According to GGA-PBEsol, Sn4S6SeTe (R3m) (+1.8% shear strain between [11-20] and [0001]) (remark: doubtful: the gap is so narrow that the bands may be crossed or inverted) has a computed band gap of 0.12 eV. At the HSE06 level, MgAg2ZrSe4 (I-4) shows a computed band gap of 2.59 eV. At the r²SCAN level, In2Al4PSb5 (Cm) shows a computed band gap of 0.71 eV. At the r²SCAN+D3(BJ) level, Ta2CSeTe (P3m1) shows a computed band gap of 0.00 eV. At the LDA level, ordered Rb0.5Na2.5As (P3m1) shows a computed band gap of 0.00 eV. According to GGA-PBEsol, tin monosulfide (P4/nmm) (started as P4/nmm) has a computed band gap of 0.25 eV. In the lab, SnS (orthorhombic (GeS-type, Pnma)) shows a band gap of 1.16 eV (single crystal, 20 K, x-polarised optical absorption). According to DD-RSH-CAM, C6H11Cl3O2 (P2_1/c) has a computed band gap of 9.91 eV. At the DD-RSH-CAM level, AlNbF8 (Amm2) shows a computed band gap of 10.72 eV. At the HSE06 level, Ba3ZnAs2O (P4/mmm) (at 1 GPa) shows a computed band gap of 1.03 eV. According to HSE06, HfZrZn12In2 (I4/mmm) (on the lattice of HfZrPd12In2) has a computed band gap of 0.00 eV. At the HSE06 level, Sr3MnN3 (P6_3/m) (+1% biaxial strain in the (0001) plane, other dimensions held) shows a computed band gap of 0.00 eV. According to r²SCAN, Nb4Ag3 (P6/mmm) has a computed band gap of 0.00 eV. At the r²SCAN level, TcPdO4 (P2_1/c) (+1.5% biaxial strain in the (001) plane) shows a computed band gap of 0.00 eV. According to LDA, SrMg2Ni (Cmcm) has a computed band gap of 0.00 eV. At the HSE06 level, ZnPt4Ni2Pd2 (Imm2) (on the lattice of MgPt4Ni2Pd2) shows a computed band gap of 0.00 eV. According to LDA, InAl2As3 (Imm2) (-1% uniaxial strain along [001]) has a computed band gap of 1.16 eV. According to HSEsol, Ga3PAsSb (P3m1) has a computed band gap of 0.23 eV. According to DD-r²SCANH, C6H2Br2N2O (P212121) (at 2 GPa) has a computed band gap of 3.74 eV. According to HSE06+D3, CO2 (P42/mnm) (at 1 GPa) has a computed band gap of 8.37 eV. At the MN12-SX level, Pt3Al (Pm-3m) (-1.6% biaxial strain in the (110) plane) shows a computed band gap of 0.00 eV. According to LDA, As2WTe3 (P-3m1) (on the lattice of As2SbTe3) has a computed band gap of 0.00 eV. At the HSE06+D3(BJ) level, C7H6IN3O4S2 (P1) shows a computed band gap of 4.27 eV. At the r²SCAN level, SrBi2NbO6 (R3) shows a computed band gap of 0.00 eV. At the WC level, CoPt2 (I4/mmm) shows a computed band gap of 0.00 eV.